Compound & Space group & System & Method & Remark & Result & experimental value \\
\hline
PbGe4 & I-4m2 & +2.4% isotropic strain within the (001) plane & DFT-PBEsol & - & energy relative to the unstrained structure 7.822 meV atom⁻¹; ⟨σ∥⟩ (tension positive) 1.913 GPa & - \\
ordered ZnSe0.8Te0.2 & I-4m2 & +2% biaxial strain in (100), no Poisson relaxation & DFT-PBE & - & mean nearest-neighbor separation 2.539 Å; smallest first-neighbour distance of tellurium 2.657 Å; longest Te–X distance (X = first-shell neighbor) 2.669 Å & - \\
C40 CrSi2 & - & ε_[0001] = -1.2%, uniaxial & DFT (r2SCAN) & - & calculated minimum direct energy gap 0.765 eV & unstrained CrSi2 (P6222): smallest direct gap 0.67 eV (optical absorption) \\
WMo3O12 & Pm & +0.5% biaxial strain in the (001) plane & r2SCAN+rVV10 & - & electron effective mass 1.02 m_e & - \\
ScTaS2 & P-3m1 & - & SevenNet-l3i5 (machine-learned potential) & - & mean atomic volume 16 Å³ per atom & - \\
fluorite TiO2 & Fm-3m & external pressure of 6 GPa & DFT (r2SCAN) & - & calculated minimum direct energy gap 2.259 eV & TiO2 (anatase, I41/amd) at ambient pressure: smallest direct gap 3.98 eV (experiment quoted from earlier work) \\
zinc-blende MoN & - & - & DFT (r2SCAN) & - & mean atomic volume 12 Å³ per atom & MoN (P63mc): volume 10.01 Å³/atom (diffraction) \\
L11 PdPt & R-3m & - & DFT (LDA) & doubtful & density of electronic states g(E) within roughly 0.4 eV on either side of the Fermi level 1.531 states/eV per atom & - \\
Cs2CdZnO3 & Pc & +3% isotropic strain within the (100) plane & DFT-PBEsol & - & energy relative to the unstrained structure 9.536 meV atom⁻¹; ⟨σ∥⟩ (tension positive) 2.843 GPa & - \\
InGa2N3 & Cm & -1.5% biaxial strain in the (001) plane & GFN1-xTB (tight binding) & - & energy relative to the unstrained structure 3.604 meV atom⁻¹; ⟨σ∥⟩ (tension positive) -2.789 GPa & - \\
Sr2SnS4 & Ama2 & -1.2% isotropic strain within the (010) plane & MACE-MPA-0 (machine-learned potential) & - & energy relative to the unstrained structure 1.900 meV atom⁻¹; ⟨σ∥⟩ (tension positive) -0.937 GPa & - \\
Ga2TeSe & - & sheet, +2% uniaxial strain in its plane, at right angles to a shortest lattice vector, other dimensions held & DFT (r2SCAN) & doubtful & ionization energy 5.8 eV & - \\
ordered ZnSe0.5Te0.5 & P-4m2 & - & Stillinger-Weber (force field) & - & mean atomic volume 26 Å³ per atom & - \\
Sb2SSeTe & R3m & -0.75% isotropic strain within the (0001) plane & B3LYP & doubtful: the step to a band edge, which was taken from another method's bands, may not hold here & calculated minimum direct energy gap 1.094 eV & - \\
Ti3NbSi2Ge2 & Pmmm & external pressure of 16 GPa & DFT-PBE & - & mean atomic volume 14 Å³ per atom & - \\
SrMg2FeH8 & P-3m1 & - & HSE03 & - & calculated minimum direct energy gap 3.663 eV & - \\
ordered Ge0.25Si0.75C & P3m1 & -1.5% isotropic strain within the (0001) plane & DFT (r2SCAN) & - & energy relative to the unstrained structure 9.431 meV atom⁻¹; ⟨σ∥⟩ (tension positive) -9.541 GPa & - \\
HfTaN & Pm & ordered Pm structure with 50% unlike-atom pairs & DFT (LDA) & doubtful: it includes the strain energy of another functional's geometry & E_f -1.4 eV per atom & - \\
NaAgCuF4 & Pc & - & DFT (LDA) & - & smallest first-neighbour distance of fluorine 1.888 Å; longest F–X distance (X = first-shell neighbor) 1.907 Å & - \\
Mg2CdZnO4 & Pm & - & DFT (r2SCAN) & without LO-TO splitting & ω_max(Γ) 596 1/cm & - \\
ordered Mg0.5Zn0.5O & R3m & +2.4% biaxial strain in (0001), no Poisson relaxation & rigid-ion Morse (force field) & - & energy relative to the unstrained structure 12.59 meV atom⁻¹; ⟨σ∥⟩ (tension positive) 6.694 GPa & - \\
Ba2CoNiTe4 & P4mm & - & DFT (r2SCAN) & - & calculated band gap 0.0 eV & - \\
TaNbMo2Ni12 & Pmm2 & -1.5% isotropic strain within the (001) plane & DFT (LDA) & - & cell parameter a 4.888 Å; cell parameter along the b axis 8.189 Å; c 4.468 Å; mass per unit volume 10.87 g cm⁻³; mean nearest-neighbor separation 2.424 Å; smallest first-neighbour distance of tantalum 2.445 Å & - \\
Sc3GaO6 & R3 & +1.5% biaxial strain in the (11-20) plane & DFT-PBEsol & doubtful & harmonic average of the effective mass of holes over crystal directions 1.362 m_e & - \\